Calculated properties

According to PBE, fcc La [Fm-3m] has a computed band gap E$_{g}$ of 0.00 eV. When it is measured, the band gap is 0 eV (fcc, a metal, no gap).
At the PBEsol level, GaAlNAs [P3m1] shows an a-axis lattice constant of 3.564 angstrom, a c of 5.981 angstrom, a density of 4.686 g/cc, an average nearest-neighbor distance of 2.059 angstrom and an average distance between each Al atom and its closest neighbour of 1.881 angstrom.
At the HSE06 level, an isolated sheet of WSSe (bilayer, 180° twist, Se above a hollow site) (remark: doubtful) shows an ionization potential (IP) of 6.06 eV.
According to PET-OMat-S (machine-learned potential), orthorhombic ErThAu$_{2}$ [Pmma] (1:1 superlattice) has a bulk modulus of 89 GPa.
According to rev-vdW-DF2, a sheet of WS2 has an ionization potential (IP) of 5.91 eV.
According to PBEsol, orthorhombic Ru$_{2}$SiP [Pmc2$_{1}$] has a density of 8.272 g/cc, an average nearest-neighbor distance of 2.382 angstrom, an a-axis lattice constant of 2.977 angstrom, a b lattice parameter of 6.266 angstrom, a c of 5.621 angstrom and an avg. distance from Ru to its 6 NNs of 2.425 angstrom.
According to r²SCAN, In4P2SbAs [P-4m2] (1 + 1 superlattice) has a density of 5.207 g/cc, an average nearest-neighbor distance of 2.621 angstrom, an a-axis lattice constant of 4.327 angstrom, a c of 12.23 angstrom, an avg. distance from As to its 4 NNs of 2.642 angstrom and an avg. distance from Sb to its 4 NNs of 2.778 angstrom.
At the r2SCAN+D3(BJ) level, trigonal Ge$_{2}$S$_{3}$Se [P3m1] (remark: doubtful: it includes the strain energy of another functional's geometry) shows an enthalpy of formation of -0.29 eV atom⁻¹.
According to HSE06@PBE, an isolated sheet of InGaTe$_{2}$ (parallel-stacked bilayer with Te in the hollow position) (remark: doubtful) has an E$_{vac}$ − E$_{CBM}$ of 3.71 eV.
According to PBEsol, Li6O2BrCl [P4/mmm] (1 + 1 superlattice) has a mean atomic volume of 11.7 Å3/atom.
At the PBE level, trigonal Cd$_{3}$HgSeSTe$_{2}$ [P3m1] (2:2 superlattice) (remark: doubtful: it includes the strain energy of another functional's geometry) shows an enthalpy of formation of -0.41 eV atom⁻¹.
According to SevenNet-0 (machine-learned potential), Bi2ScAlO6 [R3] (1 + 1 superlattice) has a bulk modulus of 102 GPa.
At the HSE06 level, monoclinic SnGeSeS [Pm] (2:2 superlattice) shows a computed band gap E$_{g}$ of 0.45 eV.
At the r²SCAN level, YNbN2S [P-6m2] (remark: doubtful: it includes the strain energy of another functional's geometry) shows an enthalpy of formation of -1.63 eV atom⁻¹.
At the HSE06 level, an isolated sheet of AuInSe$_{2}$ (remark: doubtful) shows a workfunction of 4.21 eV.
At the revPBE level, tetragonal CdZnS$_{2}$ [P$\bar{4}$m2] shows a directionally averaged hole effective mass (harmonic mean) of 0.343 mₑ.
According to PBEsol, trigonal MoWAl$_{2}$N$_{4}$ [P3m1] (2:2 superlattice) has an enthalpy of formation of -0.69 eV atom⁻¹.
At the LDA level, cubic Na$_{2}$Zn$_{3}$Te$_{4}$ [P$\bar{4}$3m] shows a directionally averaged hole effective mass (harmonic mean) of 0.234 mₑ.
According to PBEsol, gallium monophosphide (GaP) has a H$_{V}$ (empirical estimate) of 7.591 GPa, a longitudinal wave velocity of the polycrystalline aggregate of 6.162 km s⁻¹, a v$_{t}$ (polycrystal) of 3.521 km s⁻¹ and a θ$_{D}$ from elastic constants of 424.8 K. As measured, it has a hardness of 940 kgf/mm² (zincblende), a longitudinal speed of sound of 6.32 km/s (298 K), a transverse speed of sound of 3.75 km/s and a Debye temperature of 456 K (zincblende).
According to PBEsol, monoclinic In$_{2}$IBr [C2/m] (2:2 superlattice) has an avg. distance from I to its 5 NNs of 3.347 angstrom and an avg. distance from Br to its 5 NNs of 3.176 angstrom.
At the PBE level, InGaAl4P2As4 [#25] (1/1 superlattice) shows a directionally averaged hole effective mass (harmonic mean) of 0.216 mₑ.
At the PBE level, cubic perovskite strontium titanium trioxide shows a conduction-band effective mass of 0.54 mₑ. Experimentally, SrTiO3 (Pm-3m) has an electron mass of 1.5 mₑ (a cyclotron mass, at a low temperature, by quantum oscillations, on electron-doped single crystals).
At the PET-OMat-S (machine-learned potential) level, PbSnSSe [P4/mmm] shows an enthalpy of formation of -0.48 eV atom⁻¹.
According to PBE+D3(BJ), an isolated sheet of InGaSe$_{2}$ (remark: doubtful) has an E$_{vac}$ − E$_{CBM}$ of 4.23 eV.
According to r²SCAN, Co2FeSi [Fm-3m] has a highest spin moment of any atom of 3.100 μB. In experiments on Co2FeSi (Fm-3m), the ordered moment is 2.6 μB (L2_1 full Heusler, for Fe, 300 K, XMCD at L2).
At the LDA level, tetragonal HfScN$_{2}$ [P4/mmm] (3:3 superlattice) shows a mean atomic volume of 11.0 Å3/atom.
At the vdW-DF-cx level, an isolated sheet of titanium disulphide (TiS$_{2}$) (parallel-stacked bilayer, S on top of Ti) shows a workfunction of 5.91 eV.
According to r²SCAN, an isolated sheet of InScSTe$_{2}$ (bilayer, one layer rotated by 180°, S over deeper-lying Te) has a computed minimum direct band gap of 1.409 eV.
At the PBE level, cubic barium dichloride [Fm$\bar{3}$m] shows a bulk modulus of 30 GPa. In experiments on BaCl2 (Pnma), the bulk modulus is 47.2 GPa.
At the LDA level, an isolated sheet of zirconium disulphide (ZrS$_{2}$) (bilayer, 180° twist, S on top of S) shows an ionization potential (IP) of 6.73 eV.
At the r²SCAN level, tetragonal NaLiBi$_{2}$Te$_{4}$ [I$\bar{4}$m2] (1:1 superlattice) (remark: doubtful) shows a directionally averaged hole effective mass (harmonic mean) of 0.615 mₑ.
According to PBE0@PBE, CdSeO4 [Cmcm] has a computed band gap E$_{g}$ of 4.23 eV.